Calculated properties

compound; symmetry; case; functional; result; measured
As9 Ga7 Zn2; Imm2; -; r2SCAN meta-GGA; magnetic moment per atom 0.00 μB/atom; -
Te7 Ti3; Pmmn; -; r2SCAN+D4; compression modulus 26 GPa; -
K2 O5 Si2; I4/m; -; r2SCAN meta-GGA; magnetic moment per atom 0.00 μB/atom; -
Zr3Pt2CuInSn2; Imm2; (100) surface; r2SCAN meta-GGA; surface energy γ 1.89 J m-2; -
Hf3TaTl2B6; P3m1; -; r2SCAN meta-GGA; ΔH_f -0.69 eV/atom; -
Cs3Y15Sn4Se14; P-1; -; r2SCAN meta-GGA; "rigidity modulus 34 GPa; elastic modulus 84 GPa"; -
Nb1 O8 Sb3; P-1; -; r2SCAN meta-GGA; "hydrogenic acceptor binding energy 23.5 meV; a_B* of a hydrogen-like acceptor 8.2 Å; E_b (hydrogenic donor) 6.7 meV; a_B* of a hydrogen-like donor 28.8 Å; total (electronic + ionic) dielectric constant ε_0 for screening of a point charge 38.4"; -
O1 Zr3; R32; -; r2SCAN meta-GGA; "D_calc 6.69 g/cc; formation energy with respect to competing phases -12 meV atom⁻¹; E_coh per atom 6.50 eV/atom; DOS(E_F) 0.37 per eV per atom"; -
Cd2 N3 Ti4; R-3m; -; r2SCAN meta-GGA; compression modulus 162 GPa; -
O6 V2 Zn1; C2/c; -; r2SCAN+U; "D_calc 3.19 g/cc; formation energy with respect to competing phases 17 meV atom⁻¹"; O6 V2 Zn1 (C2): density 4350 kg/m³
Mg1 Mn1 O3; R3c; -; HSE06 hybrid DFT; "calculated minimum direct energy gap 2.55 eV; D_calc 4.53 g/cc; formation energy with respect to competing phases 73 meV atom⁻¹"; -
O3 Sb1 Tl1; P23; -; a learned potential, on a structure that the potential relaxed and DFT didn't; "mean atomic volume of the structure optimised with a machine-learned potential and not with DFT 14.74 A^3/atom; formation energy from a machine-learning potential on its own relaxed structure without DFT relaxation -1.401 eV/atom; ML-potential decomposition energy (negative if stable, structure relaxed by the potential and not by DFT) 24 meV atom⁻¹"; O3 Sb1 Tl1 (P6322): volume 17.40 Å³/atom (diffraction)